| formula | symmetry | system | functional | remark | result | measured |
|---|---|---|---|---|---|---|
| Cd$_{5}$S$_{3}$Te$_{2}$ | I$\bar{4}$m2 | under uniaxial strain of -1.5% in the [001] direction | DFT (PBEsol) | - | V/N 28 Å³/atom | - |
| MoGe (molybdenum germanide) | P2$_{1}$3 | - | PET-OMAD-S (machine-learned potential) | without LO-TO splitting | maximum zone-center phonon frequency (no LO-TO splitting) 302 cm⁻¹ | - |
| CaSiO$_{2}$S | P4mm | - | DFT (r2SCAN) | doubtful | harmonic average of the effective mass of holes over crystal directions 1.176 m₀ | - |
| Na$_{2}$CdSnSe$_{2}$S$_{2}$ | C2 | - | DFT (r2SCAN) | - | CBM effective mass 0.29 m₀ | - |
| Cd$_{5}$ZnS$_{5}$Se | P3m1 | - | hybrid DFT (HSE06) | - | calculated minimum direct band gap 2.169 eV | - |
| CsRb2KH4 | P4/mmm | -4.5% biaxial strain in the (001) plane, other dimensions held | N12 | without LO-TO splitting | maximum zone-center phonon frequency (no LO-TO splitting) 790 cm⁻¹ | - |
| CdHgZn$_{2}$Te$_{4}$ (cadmium mercury zinc telluride) | I$\bar{4}$ | - | DFT (PBEsol) | - | V/N 31 Å³/atom | - |
| Mn2InAl | P4/mmm | on the lattice of Mn2InGa | rev-vdW-DF2 | - | density of electronic states g(E) within roughly 0.2 eV on either side of the Fermi level 0.444 states/eV per atom; mean magnitude of the group velocity on the Fermi surface 4.102 10⁵ m/s; DOS spin polarization near E$_{F}$ -21.59 %; maximum local spin moment 2.447 μB | - |
| GaAl$_{3}$N$_{4}$ (gallium aluminum nitride) | R3m | under biaxial strain of +1% in the (0001) plane | RS-DDH | - | calculated minimum direct band gap 4.865 eV | Al0.75Ga0.25N (alloy, wurtzite, P63mc): band gap 5.25 eV (film, 300 K, deep-UV photoluminescence) |
| AgAlSnSe$_{4}$ (silver aluminum tin selenide) | I$\bar{4}$ | - | DFT (r2SCAN) | - | frequency of the lowest Γ-point optical mode (negative values denote imaginary frequencies) 45.83 cm⁻¹; one-third of the trace of the high-frequency dielectric tensor 6.921; average lattice thermal conductivity at room temperature 1.965 W m⁻¹ K⁻¹; κ$_{lat}$ ⊥ c at room temperature 1.876 W m⁻¹ K⁻¹; c-axis lattice thermal conductivity at room temperature 2.144 W m⁻¹ K⁻¹; isotropic average of the lattice thermal conductivity tensor at room temperature in the absence of isotopic disorder 1.978 W m⁻¹ K⁻¹ | - |
| Mg$_{6}$GaAl intermetallic | Amm2 | - | DFT (PBEsol) | - | formation energy 0.0 eV/atom | - |
| In$_{4}$GaP$_{4}$As | I$\bar{4}$m2 | 0.5 GPa | PET-OMat-S (machine-learned potential) | without LO-TO splitting | maximum zone-center phonon frequency (no LO-TO splitting) 328 cm⁻¹ | - |
| In3GaSb4 | P-4m2 | - | hybrid DFT (HSE06) | - | calculated band gap 0.3 eV | - |
| ScKSe$_{2}$ (scandium potassium selenide) | R3m | - | HISS | - | calculated band gap 3.0 eV | - |
| CuAgAl$_{2}$C$_{2}$O$_{2}$Cl$_{8}$ | P1 | - | r2SCAN-L | doubtful: it includes the strain energy of another functional's geometry | formation energy -1.2 eV/atom | - |
| W$_{2}$CuAl$_{5}$ intermetallic | P4/mmm | - | rSCAN | - | density of electronic states g(E) within roughly 0.2 eV on either side of the Fermi level 0.095 states/eV per atom | - |
| RbNaTeBr4Cl2 | C2 | - | HSE12 | - | Debye temperature derived from elastic moduli 105.4 K | - |
| NbAg intermetallic | P4/nmm | - | vdW-DF | doubtful: it includes the strain energy of another functional's geometry | formation energy 0.2 eV/atom | - |
| K$_{4}$CuP$_{2}$S$_{8}$ | P$\bar{1}$ | - | MACE-MPA-0+D3(BJ) (machine-learned potential) | - | Voigt–Reuss–Hill shear modulus 8.73 GPa; E$_{Hill}$ 22.57 GPa; Poisson's ratio from the Hill-averaged bulk and shear moduli 0.292; polycrystalline longitudinal sound velocity 3.536 km s⁻¹; transverse elastic wave velocity in the polycrystal 1.915 km s⁻¹; Debye temperature derived from elastic moduli 217.5 K | - |
| Ni$_{6}$GeSi$_{2}$ | P$\bar{6}$ | - | HISS+SOC | - | calculated band gap 0.0 eV | - |
| VNi2Si2 | I4/mmm | - | HSEsol | - | frequency of the lowest Γ-point optical mode (negative values denote imaginary frequencies) 147.7 cm⁻¹ | - |
| MgPb4S4Se | C2/m | - | r2SCAN+rVV10 | - | CBM effective mass 0.23 m₀ | - |
| La$_{2}$RuAg intermetallic | P2$_{1}$/m | - | DFT (PBEsol) | - | density of electronic states g(E) within roughly 0.4 eV on either side of the Fermi level 0.626 states/eV per atom; Voigt–Reuss–Hill shear modulus 16.73 GPa; E$_{Hill}$ 45.53 GPa; maximum phonon frequency at Γ (simulation cell) 148.5 cm⁻¹; Poisson's ratio from the Hill-averaged bulk and shear moduli 0.361; polycrystalline longitudinal sound velocity 3.094 km s⁻¹ | - |
| Mn2Co3Ga | Cmmm | - | HISS | doubtful: it relaxed to a cell whose proportions differ from the given one's by over 8% | calculated band gap 0.0 eV | - |